First-principles data

compound  symmetry  system  experiment  method  remark  result
HfSe2  P21/c  -2% biaxial strain in the (100) plane  unstrained HfSe2 (1T, P-3m1): smallest direct gap = 2.02 eV (reflectivity)  AM05  -  computed direct gap Eg,dir 0.837 eV
hexagonal TaB2  -  -  shear modulus = 228 GPa (powder), Young's modulus = 551 GPa  r²SCAN+rVV10  -  mean density of states in a window of roughly ±0.2 eV centred on EF 0.315 states/eV per atom; avg. Fermi velocity vF 9.141 10⁵ m/s; G_Hill 205.8 GPa; Young's modulus E in the Hill approximation 508.2 GPa; C11 621.3 GPa; C12 163.6 GPa
LaH2F  P6/mmm, #191  -  -  WC  -  heat of formation -1.64 eV per atom
B2PN  -  sheet, +1.5% biaxial strain in its plane  -  DFT (r2SCAN)  -  strain energy per atom 12.76 meV per atom; average in-plane stress σ2D (+ tensile, − compressive) 3.586 N/m
Ga2InP3  Cm, #8  under uniaxial strain of +2.25% in the [100] direction, other dimensions fixed  -  DFT (LDA)  -  computed direct gap Eg,dir 0.854 eV
SnGeSi14  P-4m2  -  -  PET-OMat-S (machine-learned potential)  -  mean atomic volume 21.4 Å^3/atom
ZrZn4Sb2As2  P4/mmm, #123  -  -  MACE-MPA-0 (machine-learned potential)  -  C44 16.86 GPa
Cr2SbTe  P-6m2, #187  (0001) plane strained biaxially by -2.4%  -  DFT (PBEsol)  -  total magnetic moment per atom 1.51 μ_B/atom
MoGeSi  I4mm, #107  (110) plane strained biaxially by -1.2%  -  DFT (PBEsol)  -  unit-cell parameter a 3.233 Å; c 7.912 Å; crystallographic density Dx 7.897 g/cc; average nearest-neighbor distance ⟨dNN⟩ 2.592 Å; d_min(Si–first shell) 2.591 Å; distance from silicon to the furthest atom in its first coordination sphere 2.695 Å
Sn2ZnHgO6  R3, #146  (0001) plane strained biaxially by -1.2%  -  optB88-vdW  -  hole eff. mass (directional harmonic avg.) 2.318 m_0; strain energy per atom 3.316 meV per atom; average in-plane stress (tensile positive) -3.595 GPa
Ga4As3Bi  Pmm2, #25  -  -  DFT (r2SCAN)  -  unit-cell parameter a 4.120 Å; lattice constant b 8.260 Å; c 5.837 Å; crystallographic density Dx 5.957 g/cc; average nearest-neighbor distance ⟨dNN⟩ 2.493 Å; d_min(As–first shell) 2.445 Å
zinc-blende SiGe  F-43m  -0.8% biaxial strain in the (110) plane  -  Tersoff (force field)  -  strain energy per atom 1.652 meV per atom; average in-plane stress (tensile positive) -1.575 GPa
tetragonal Ruddlesden-Popper Hf2Sr3O7  I4/mmm, #139  (001) plane strained biaxially by +0.8%  -  DFT (r2SCAN)  -  unit-cell parameter a 4.141 Å; c 20.81 Å; crystallographic density Dx 6.812 g/cc; average nearest-neighbor distance ⟨dNN⟩ 2.192 Å; d_min(Hf–first shell) 2.060 Å; distance from hafnium to the furthest atom in its first coordination sphere 2.076 Å
GeGa2Te4  R-3m  -1.5% uniaxial strain along [0001]  -  rev-vdW-DF2  -  mean density of states in a window of roughly ±0.2 eV centred on EF 0.442 states/eV per atom; strain energy per atom 0.721 meV per atom
InP  -  (001) plane strained biaxially by -1%  unstrained InP (F-43m): volume = 25.41 Å³/atom (diffraction)  PET-OMat-S+D3(BJ) (machine-learned potential)  -  mean atomic volume 25.3 Å^3/atom
CdCl2  R-3m, #166  +4.5% shear deformation between [0001] and [1-100]  unstrained CdCl2 (R-3m): band gap = 6.4 eV (single crystal, near-normal-incidence reflectance)  HSE06@PBE  -  computed direct gap Eg,dir 4.900 eV
TiZrS2Se2  P3m1, #156  (0001) plane strained biaxially by -3%  -  PBE+D3(BJ)  -  lowest zone-centre optic mode frequency (negative when imaginary) 36.95 cm-1
Be2SeSO2  R3m  -  -  DFT (PBEsol)  -  mean density of states in a window of roughly ±0.2 eV centred on EF 0.159 states/eV per atom
beta-AgI  P6_3mc, #186  input structure: wurtzite (B4)  -  DFT (r2SCAN)  doubtful: it includes the strain energy of another functional's geometry  relative energy E_rel (reference: P63mc structure) -4.80 meV per atom
ordered Zr0.5Hf0.5N  Pmmn, #59  under uniaxial strain of -2.25% in the [010] direction, other dimensions fixed  -  DFT (PBE)  -  mean density of states in a window of roughly ±0.2 eV centred on EF 0.252 states/eV per atom; strain energy per atom 10.63 meV per atom; stress along the uniaxial loading direction (positive for tension) -12.72 GPa
MoTa  Cmmm, #65  -  -  DFT (LDA)  -  mean atomic volume 16.0 Å^3/atom
Ga6SbBi5  Cm, #8  -4.5% [010] uniaxial strain  -  BLYP  -  mean density of states in a window of roughly ±0.4 eV centred on EF 0.166 states/eV per atom; stress along the uniaxial loading direction (positive for tension) -2.143 GPa
Li2GeTeO6  R3, #146  (11-20) plane strained biaxially by -1.5%  -  DFT (PBE)  -  conduction-band effective mass 0.56 m_0
AlGaIn2S6  Cm, #8  (010) plane strained biaxially by +1%  -  PET-MAD-S 1.6 (machine-learned potential)  -  mean atomic volume 22.7 Å^3/atom